Calculated properties

At the r2SCAN level, BaYGa (P4/nmm) shows a volume of 35 Å³/atom.

At the r2SCAN level, Pt2PdNi6Ca3 (R-3m, rhombohedral) shows a volume of 16 Å³/atom.

At the r2SCAN level, IrZrP (P-62m, hexagonal) shows a volume of 15 Å³/atom.

At the r2SCAN level, W3RuTl2O12 (C2/m, monoclinic) shows a volume of 15 Å³/atom.

At the r²SCAN+U level, MnP3O9 (Cc, monoclinic) shows a volume of 13 Å³/atom. In the lab, MnP3O9 (Pccn) shows a volume of 12.66 Å³/atom (diffraction).

According to r²SCAN+rVV10, YNdNBr3 (C2/m, monoclinic) has a volume of 27 Å³/atom.

According to r2SCAN, Y3PSe2 (Immm, orthorhombic) has a volume of 24 Å³/atom.

At the r²SCAN+U+rVV10 level, CrIn2Tl2Cl6 (C2/m, monoclinic) shows a volume of 30 Å³/atom.